Computed values

- tetragonal BaCdIn3 (space group I-4m2, No. 119), -2% strain applied along the [100] axis: DFT-r2SCAN c lattice constant 12.45 Å, crystallographic density Dx 6.778 g/cc, average nearest-neighbor distance 3.059 Å, minimum first-shell distance around Ba 3.705 Å, longest Ba bond length in the first coordination shell 3.974 Å, mean transverse strain ε_trans 0.464 %
- tetragonal PtAu4 (space group I4/m, No. 87), biaxial ε∥ = +0.75%, (100) plane: DFT-r2SCAN c lattice constant 4.137 Å, crystallographic density Dx 19.13 g/cc, average nearest-neighbor distance 2.856 Å, minimum first-shell distance around Pt 2.861 Å, longest Pt bond length in the first coordination shell 2.908 Å, (100) out-of-plane strain -1.195 %
- tetragonal PtS (space group P42/m, No. 84), -4.5% strain applied along the [110] axis: DFT-r2SCAN c lattice constant 6.696 Å, crystallographic density Dx 11.14 g/cc, average nearest-neighbor distance 2.314 Å, minimum first-shell distance around S 2.289 Å, longest S bond length in the first coordination shell 2.351 Å, mean transverse strain ε_trans 1.539 %; vs lab value: unstrained PtS (P42/mmc): density 10.25 g/cm³
- monoclinic ordered Al1.75In0.25O3 (space group Pm, No. 6): DFT-r2SCAN (remark: doubtful: two programs disagree under PBEsol) c lattice constant 14.40 Å
- 3R-MoSe2 (space group R3m, No. 160), +0.5% strain applied along the [1-100] axis: HSE06+D3 c lattice constant 19.59 Å, crystallographic density Dx 6.963 g/cc, average nearest-neighbor distance 2.506 Å, minimum first-shell distance around Mo 2.505 Å, longest Mo bond length in the first coordination shell 2.510 Å, mean transverse strain ε_trans -0.127 %; vs lab value: unstrained MoSe2 (3-layer polytype, R3m): a = 3.292, c = 19.392 Å (powder); unstrained MoSe2 (P63/mmc): density 6.9 g/cm³
- BaMnGa2Ge (space group P4/mmm), -1.2% biaxial strain in the (100) plane: DFT-r2SCAN c lattice constant 4.582 Å, crystallographic density Dx 6.593 g/cc, average nearest-neighbor distance 2.514 Å, minimum first-shell distance around Ba 3.275 Å, longest Ba bond length in the first coordination shell 3.334 Å, (100) out-of-plane strain 0.250 %
- trigonal CaCl2 (space group P-3m1, No. 164): r2SCAN+D3(BJ) (remark: doubtful: two programs disagree under rev-vdW-DF2) c lattice constant 5.732 Å
- tetragonal Ba3Hf2O7 (space group I4/mmm, No. 139), biaxial ε∥ = +0.75%, (100) plane: DFT-r2SCAN c lattice constant 21.98 Å, crystallographic density Dx 7.613 g/cc, average nearest-neighbor distance 2.263 Å, minimum first-shell distance around Ba 2.694 Å, longest Ba bond length in the first coordination shell 2.974 Å, (100) out-of-plane strain -0.375 %